DFT results

1. AgAuPt (C2/c): PBEsol calculated band gap 0.00 eV
2. hexagonal gallium mononitride(10-10) surface, 8.3 Å slab: LDA calculated band gap 1.72 eV; vs experiment: bulk GaN (wurtzite, P63mc): band gap = 3.4 eV (optical)
3. ilmenite cadmium metastannate (R-3): HSEsol calculated band gap 2.37 eV; vs experiment: band gap = 3.07 eV (ilmenite)
4. MoSeTe (P-3m1): HSE06@PBE calculated band gap 0.77 eV
5. sphalerite-type zinc telluride(110) surface, 6.4 Å slab: HSE06@PBE calculated band gap 2.10 eV; vs experiment: bulk ZnTe (sphalerite, F-43m): band gap = 2.25 eV (at Γ)
6. CaH₄Sr(100) surface (Pmn2₁), 3.7 Å slab: PBE0@PBE calculated band gap 5.31 eV
7. C₂CrMo₃N₂(11-20) surface (P-6m2), 7.1 Å slab: PBE (remark: doubtful) calculated band gap 0.00 eV
8. Cd₄HgSe₄Te (Cm): PBEsol (remark: doubtful: the gap is so narrow that the bands may be crossed or inverted) calculated band gap 0.03 eV